Calculated properties

orthorhombic tantalum(V) oxide (space group Pmmn)
functional: HSE06
cell volume per atom: 13.8 Å³ per atom
experiment: Ta2O5 (Pmmm): volume = 12.73 Å³/atom (diffraction)